Calculations on HfTi2AlB (P4/mmm) (on the lattice of HfTi2InB) with BEEF-vdW (remark: without LO-TO splitting) yield a highest-frequency Γ mode without LO–TO splitting of 661 cm⁻¹.
Calculations on double perovskite Ba2ScTaO6 (Fm-3m) with PET-MAD-S 1.6 (machine-learned potential) yield a mean atomic volume of 14.0 A^3/atom.
Calculations on CsLiCdO2 (C2/m) with vdW-DF3-opt1 yield a computed Eg of 1.73 eV.
Calculations on TiAu4 (I4/m) with HSE06 yield a softest optical mode frequency at q = 0 (negative if unstable) of 68.16 cm⁻¹.
With GGA-PBEsol, we obtain for ordered Cd0.8Hg0.2S0.8Te0.2 (Imm2) (-2% biaxial strain in the (001) plane) a mean atomic volume of 26.2 A^3/atom.
With GGA-PBEsol, we obtain for TaRu7 (P-6m2) (remark: without LO-TO splitting) a highest-frequency Γ mode without LO–TO splitting of 267 cm⁻¹.
With GGA-PBEsol, we obtain for In2GaN3 (Imm2) (remark: without LO-TO splitting) a highest-frequency Γ mode without LO–TO splitting of 615 cm⁻¹.
With PET-OMAD-S (machine-learned potential), we obtain for ordered Hg0.25Zn0.75S0.75Se0.25 (P3m1) a softest optical mode frequency at q = 0 (negative if unstable) of 29.08 cm⁻¹, a lattice thermal conductivity (κxx + κyy + κzz)/3 at room temperature of 2.960 W/(m·K), a κL perpendicular to c at room temperature of 3.739 W/(m·K), a κL along the c axis at room temperature of 1.403 W/(m·K) and an isotropic average of the lattice thermal conductivity tensor at room temperature in the absence of isotopic disorder of 3.069 W/(m·K).
With HSE06+BSE, we obtain for ZnLa2SiO6 (R-3) a refractive index at 589 nm including excitonic effects of 2.174.
In experiments on Ag3AsO4 (P-43n), the band gap is 1.55 eV (powder, diffuse reflectance). With HSE06, we obtain for Ag3AsO4 (P-43n) a computed Eg of 1.32 eV.
Calculations on K2PbSnP2 (P3m1) with GGA-PBEsol yield a softest optical mode frequency at q = 0 (negative if unstable) of 34.09 cm⁻¹.
With GGA-PBEsol, we obtain for ordered AlAs0.5Sb0.5 (R3m) an incompressibility of 61 GPa.